Computed values

When IrHfLiGe (space group F-43m, #216) is calculated with DFT (r2SCAN), the average κ_L at room temperature is 13.05 W/mK and the average lattice thermal conductivity of the isotopically pure crystal at room temperature is 13.56 W/mK. We ran B1WC on Sr2Ba2O3 (space group Cmm2, #35) (remark: doubtful: it includes the strain energy of another functional's geometry) and found that its mixing energy relative to Ba4O3 and Sr4O3 in the P-43m structure is 3.444 meV/atom. When ZrSSe (alloy, P-3m1) is measured, the band gap is 1.32 eV (optical absorption). When ZrSSe (space group Pnma, #62) is calculated with DD-RSH-CAM, the calculated band-gap energy is 1.51 eV. When Al2PtBa2 (space group R-3m, #166) is calculated with optB88-vdW, the mean atomic volume is 33.6 A^3/atom. When Zr3MgN (space group Pmmm, #47) is calculated with r2SCAN+SOC, the calculated band-gap energy is 0.00 eV. We ran DFT (PBEsol) on AlGaHgTe2Se2 (space group C2, #5) (remark: doubtful) and found that its orientationally averaged electronic relative permittivity ε_r,∞ is 9.540 and its static refractive index n(0) averaged over directions is 3.089. When TaSe2 (space group R-3m) is calculated with rVV10, the DOS within ~0.4 eV of E_F is 0.515 states/eV per atom. Measurements on unstrained CdO (Fm-3m) find a volume of 12.95 Å³/atom (diffraction). When cadmium oxide (CdO) (space group R3m, #160) (+1% [0001] uniaxial strain) is calculated with B3LYP+SOC, the mean atomic volume is 16.9 A^3/atom. We ran SG4 on SbAl3P4 (space group P3m1, #156) and found that its enthalpy of formation is -0.19 eV per atom. We ran AM05 on SnMo4PN2 (space group P-6m2, #187) (in the Ti4SnPN2 lattice) and found that its DOS within ~0.2 eV of E_F is 0.768 states/eV per atom. When Cd3SSeTe (space group P3m1) is calculated with DFT (PBEsol), the DOS within ~0.2 eV of E_F is 0.202 states/eV per atom, the G_Hill is 27.62 GPa, the E_VRH is 73.07 GPa, the Poisson's ratio (Hill) is 0.323, the isotropic aggregate V_P is 3.894 km s⁻¹ and the polycrystalline transverse sound velocity is 1.992 km s⁻¹. When Mg3SrSi2 (space group Pn-3m, #224) is calculated with hybrid DFT (HSE06), the CBM effective mass is 0.17 m0. When AuAg2Sn (space group P4/mmm) is calculated with DFT (PBEsol), the enthalpy of formation is -0.07 eV per atom. We ran SG4 on InBiSrBaS5 (space group Cmc2_1, #36) and found that its mean atomic volume is 25.3 A^3/atom. We ran DFT (r2SCAN) on ordered Zn0.5Hg0.5Te (space group P3m1, #156) (-1.5% (11-20) biaxial strain) and found that its total energy per atom referenced to zero strain is 3.389 meV/atom and its ⟨σ_∥⟩ (tension positive) is -1.117 GPa. When Ga2InBAs3P (space group Cm, #8) is calculated with GFN1-xTB (tight binding), the maximum phonon frequency at Γ (simulation cell) is 570.6 cm⁻¹ and the mixing energy relative to InGa2BAs4 and InGa2BP4 in the Cm structure is -3.148 meV/atom.